Simulation summary

GGA-PBEsol predicts that LaCo$_4$Al$_3$ in R$\bar{3}$m has a density of states within about 0.2 eV of the Fermi energy of 0.680 states/eV per atom, a G$_H$ of 32.19 GPa, an isotropic Young's modulus in the Voigt–Reuss–Hill (VRH) scheme of 88.44 GPa, an elastic modulus C$_{11}$ of 224.0 GPa, an elastic modulus C$_{12}$ of 99.19 GPa and an elastic modulus C$_{13}$ of 68.34 GPa.
r²SCAN+D4 predicts that BaMg$_5$P$_4$ in P$\bar{3}$m1 (+2.25% uniaxial strain along [1-100], other dimensions held) has an average high-frequency dielectric constant of 7.684 and a mean long-wavelength refractive index of 2.772.
SevenNet-l3i5 (machine-learned potential) predicts that Ca$_4$Sc$_2$Ga$_4$O$_{13}$ in I$\bar{4}$2m has a G$_H$ of 23.10 GPa, an isotropic Young's modulus in the Voigt–Reuss–Hill (VRH) scheme of 62.98 GPa, a maximum zone-centre vibrational frequency of the computational cell of 690.2 1/cm, an energy relative to the composition-weighted average of Ca$_4$Sc$_6$O$_{13}$ and Ca$_4$Ga$_6$O$_{13}$ in their I$\bar{4}$3m forms of 2.330 meV atom⁻¹, an isotropic Poisson ratio (VRH) of 0.363 and a longitudinal wave speed c$_L$ in a polycrystal of 5.857 km/s.
PET-MAD-S 1.6 (machine-learned potential) gives ScPdCu in I4mm a G$_H$ of 43.35 GPa, an isotropic Young's modulus in the Voigt–Reuss–Hill (VRH) scheme of 114.0 GPa, an elastic modulus C$_{11}$ of 126.9 GPa, an elastic modulus C$_{12}$ of 90.37 GPa, an elastic modulus C$_{13}$ of 81.01 GPa and an elastic modulus C$_{33}$ of 172.9 GPa.
HSE06 hybrid DFT predicts that Pd2P4S11O in P2 has a formation energy from the elements of -0.37 eV atom⁻¹.
DFT-LDA gives titanium tin carbide (Ti$_2$SnC) in R3m (remark: doubtful: it includes the strain energy of another functional's geometry) a formation energy from the elements of -0.79 eV atom⁻¹.
GGA-PBEsol predicts that Cd6SSe4Te in P3m1 has a minimum optical phonon frequency ω$_{min}$ at the Γ point (imaginary modes negative) of 19.79 1/cm, a mean κ$_{lat}$ (T = 300 K) of 3.865 W/m-K, a lattice thermal conductivity perpendicular to the c axis at room temperature of 4.085 W/m-K and an orientation-averaged phonon thermal conductivity at room temperature for isotopically pure material of 3.924 W/m-K.
r2SCAN meta-GGA gives InGa4P5 in R3m (-1% uniaxial strain along [0001]) a low-frequency dielectric constant of 11.7.
GGA-PBEsol gives BaNiF6 in R-3m (+2% uniaxial strain along [1-100]) an average volume per atom of 13.5 Å^3/atom.
HSEsol gives MgHg$_3$SeTe$_3$ in R3m (on the lattice of MgCd3SeTe3) a calculated lowest direct bandgap of 0.334 eV.
SevenNet-l3i5 (machine-learned potential) gives ordered Mo$_{0.25}$W$_{0.75}$O$_2$ in Pm$\bar{3}$m (remark: doubtful: the cell and its end members may not have kept one structure) an energy relative to the composition-weighted average of MoO$_2$ and WO$_2$ in their Fm$\bar{3}$m forms of -20.71 meV atom⁻¹.
PET-OMat-S (machine-learned potential) gives HfIn$_3$ in Fmmm a maximum zone-centre vibrational frequency of the computational cell of 155.8 1/cm.
GGA-PBEsol predicts that Si3Ge2Sn in P3m1 has a θ$_D$ from elastic constants of 369.1 K.
SCAN+rVV10 predicts that B19 TiPt in Pmma (-1% biaxial strain in the (001) plane) has a density of states within about 0.2 eV of the Fermi energy of 0.768 states/eV per atom, an average electron speed at the Fermi level of 3.944 10⁵ m/s, an elastic strain energy of 4.143 meV atom⁻¹ and a mean biaxial stress (tension positive) of -4.787 GPa.
HSE06 hybrid DFT predicts that silver aluminium telluride (AgAlTe$_2$) in I$\bar{4}$2d has a minimum optical phonon frequency ω$_{min}$ at the Γ point (imaginary modes negative) of 33.90 1/cm.
GGA-PBEsol predicts that CsAuZnTe$_2$ in Cmme (remark: doubtful) has an effective mass of electrons of 0.26 m0.
GGA-PBEsol predicts that Sr$_2$CuSn$_3$ in Cm has a calculated E$_{gap}$ of 0.00 eV.
GGA-PBEsol gives KLaSi$_2$O$_6$ in Fm$\bar{3}$m (remark: doubtful) a hole effective mass m$_h$* harmonically averaged over directions of 0.968 m0.
HSE06 hybrid DFT gives SnPbSi in P3m1 a calculated E$_{gap}$ of 0.00 eV.
PET-OMat-S (machine-learned potential) predicts that BaTiN2 in I-42d has a formation energy from the elements of -1.27 eV atom⁻¹.
PBEsol0 gives Cd$_2$Hg$_2$ZnS$_5$ in I$\bar{4}$m2 (remark: without LO-TO splitting) a highest Γ-point phonon frequency of 309 1/cm.
GGA-PBEsol gives SrCa2As2 in P-3m1 (remark: without LO-TO splitting) a highest Γ-point phonon frequency of 216 1/cm.
OFR2 predicts that CaPb$_2$WO$_6$ in C2/m has a formation energy from the elements of -2.07 eV atom⁻¹.
HSE06 hybrid DFT gives K$_2$PdO$_3$ in C2/m a calculated E$_{gap}$ of 2.20 eV.
PET-OMat-S (machine-learned potential) predicts that MnCrAl in P4/nmm has an average volume per atom of 12.0 Å^3/atom.
rVV10 gives YHCl$_2$ in P6$_3$/mmc a compression modulus of 33 GPa.
SevenNet-0 (machine-learned potential) gives TaCu$_2$ in I4/mmm (remark: doubtful: it relaxed to a cell whose proportions differ from the given one's by over 8%; without LO-TO splitting) a highest Γ-point phonon frequency of 187 1/cm.
GGA-PBEsol gives La$_3$YSc$_4$Sb$_4$ in I4mm a compression modulus of 69 GPa.
r2SCAN meta-GGA predicts that copper indium sulfide (CuInS$_2$) in R3m has a G$_H$ of 23.61 GPa, an isotropic Young's modulus in the Voigt–Reuss–Hill (VRH) scheme of 63.44 GPa, an energy difference ΔE with respect to the I$\bar{4}$2d phase of 72.61 meV atom⁻¹, an isotropic Poisson ratio (VRH) of 0.344, a longitudinal wave speed c$_L$ in a polycrystal of 4.570 km/s and an aggregate shear-wave velocity V$_S$ of 2.232 km/s.
DFT-LDA predicts that AuCuF$_6$ in R$\bar{3}$ (remark: doubtful: the gap is so narrow that the bands may be crossed or inverted) has a calculated lowest direct bandgap of 0.329 eV.
GGA-PBEsol gives ordered ZrAs$_{0.5}$P$_{0.5}$ in R3m an average volume per atom of 18.9 Å^3/atom.
As measured, VNi2Ga (Fm-3m) has a volume of 12.23 Å³/atom (diffraction). N12 gives Heusler VNi$_2$Ga an average volume per atom of 11.8 Å^3/atom.